Calculated properties

crystal & space group & system & functional & remark & result & measured \\
\hline
1:2 ordered perovskite barium magnesium tantalum oxide & - & - & GGA-PBEsol & - & calculated widest gap near the Fermi level 3.364 eV; calculated gap between filled and empty levels 3.364 eV & - \\
scheelite-type calcium molybdenum oxide & I4$_{1}$/a & calcium-site magnesium, substitution level 1/8 & DD-RSH-CAM & - & calculated widest gap near the Fermi level 6.329 eV; calculated gap between filled and empty levels 6.329 eV & undoped CaMoO4 (tetragonal scheelite, I41/a): band gap 4.5 eV (single crystal, optical absorption) \\
chalcopyrite AgGaS2 & I-42d & - & B3LYP & - & calculated widest gap near the Fermi level 2.337 eV; calculated gap between filled and empty levels 2.337 eV & band gap 2.7 eV (77 K, photoluminescence excitation) \\
Mg2C3 & C2/m & Ca substituting for Mg, 1 in 24 & r²SCAN & - & calculated widest gap near the Fermi level 1.748 eV; calculated gap between filled and empty levels 1.748 eV & - \\
GaBP$_{2}$ & P3m1 & neutral boron-on-gallium antisite defect (site 1 of 2), supercell size: 32 atoms & GW (G0W0@HSE06) & - & calculated widest gap near the Fermi level 1.304 eV; calculated gap between filled and empty levels 1.304 eV & - \\
UPbO$_{4}$ & Pbcm & - & HISS & - & calculated widest gap near the Fermi level 4.040 eV; calculated gap between filled and empty levels 4.040 eV & - \\
lithium yttrium double tungstate (LiYW$_{2}$O$_{8}$) & P2/c & neutral vacancy on the lithium sublattice, supercell size: 48 atoms & GGA-PBEsol & - & calculated widest gap near the Fermi level 3.545 eV; calculated gap between filled and empty levels 0.000 eV & - \\
Cd$_{4}$ZnSeTe$_{4}$ & Cm & neutral vacancy on the tellurium sublattice (site 4 of 4), supercell size: 30 atoms & HSE & - & calculated widest gap near the Fermi level 1.308 eV; calculated gap between filled and empty levels 1.308 eV & - \\
Ge$_{15}$Si & Fmm2 & germanium-site aluminum (site 4 of 5), substitution level 1/30 & r²SCAN & - & calculated widest gap near the Fermi level 0.334 eV; calculated gap between filled and empty levels 0.000 eV & - \\
CuPN$_{2}$ & I-42d & copper-site iridium, substitution level 1/10 & DFT-LDA & - & calculated widest gap near the Fermi level 0.851 eV; calculated gap between filled and empty levels 0.422 eV & - \\
CaIn2TiO6 & R3 & neutral Ti vacancy, 40-atom cell & r²SCAN & - & calculated widest gap near the Fermi level 2.478 eV; calculated gap between filled and empty levels 0.096 eV & - \\
fergusonite yttrium orthoniobate & C2/c & - & DD-PBE0 & - & calculated widest gap near the Fermi level 5.770 eV; calculated gap between filled and empty levels 5.770 eV & band gap 4.56 eV (monoclinic fergusonite, powder, 300 K, diffuse reflectance) \\
ZrTiNi$_{2}$Ge$_{2}$ & R3m & zirconium-site niobium, substitution level 1/4 & r²SCAN & - & calculated widest gap near the Fermi level 0.822 eV; calculated gap between filled and empty levels 0.000 eV & - \\
Ba$_{2}$Ag$_{5}$BiS$_{6}$ & C2/m & sulfur-site selenium (next to 1 Ag, 3 Ba and 2 Bi), substitution level 1/18 & GGA-PBEsol & - & calculated widest gap near the Fermi level 1.118 eV; calculated gap between filled and empty levels 1.118 eV & - \\
LN-type zinc metatitanate & - & oxygen-site arsenic, substitution level 1/24 & TPSSh & - & calculated widest gap near the Fermi level 1.206 eV; calculated gap between filled and empty levels 1.206 eV; net spin moment of the cell 1 μB; largest spin moment on one atom 0.343 μB & undoped ZnTiO3 (R-3): band gap 3.1 eV \\
Al$_{6}$As$_{5}$Sb & P3m1 & neutral arsenic-on-aluminum antisite defect (site 4 of 6), supercell size: 48 atoms & r²SCAN & - & calculated widest gap near the Fermi level 0.229 eV; calculated gap between filled and empty levels 0.229 eV & - \\
MgCd$_{2}$SeTe$_{2}$ & P3m1 & - & r2SCAN50 & - & calculated widest gap near the Fermi level 3.639 eV; calculated gap between filled and empty levels 3.639 eV & - \\
In$_{5}$Ga$_{3}$TeSe$_{7}$ & Pm & neutral gallium-on-selenium antisite defect (site 4 of 7), supercell size: 32 atoms & r2SCAN+D3(BJ) & - & calculated widest gap near the Fermi level 0.336 eV; calculated gap between filled and empty levels 0.000 eV & - \\
InGa$_{3}$AlN$_{5}$ & Imm2 & neutral vacancy on the aluminum sublattice, supercell size: 50 atoms & HISS & doubtful & calculated widest gap near the Fermi level 0.982 eV & - \\
AlBr$_{4}$ & P-1 & bromine-site chlorine (site 2 of 4), 12.5% Cl doping & SCAN0 & - & calculated widest gap near the Fermi level 4.526 eV; calculated gap between filled and empty levels 4.526 eV & - \\
Sn$_{2}$GeS$_{3}$Se$_{3}$ & P3m1 & - & HSE06+D3(BJ) & - & calculated widest gap near the Fermi level 0.948 eV; calculated gap between filled and empty levels 0.948 eV & - \\
Hf$_{2}$S$_{3}$Se & P3m1 & neutral interstitial hydrogen atom, supercell size: 24 atoms & DFT-LDA & doubtful & calculated widest gap near the Fermi level 0.229 eV & - \\
Mg$_{3}$CrN$_{4}$ & Pmn2$_{1}$ & nitrogen-site carbon (site 2 of 3), substitution level 1/16 & r²SCAN & doubtful & calculated widest gap near the Fermi level 0.915 eV & - \\
Mg$_{5}$ZnO$_{6}$ & R3 & - & HSE & - & calculated widest gap near the Fermi level 4.588 eV; calculated gap between filled and empty levels 4.588 eV & - \\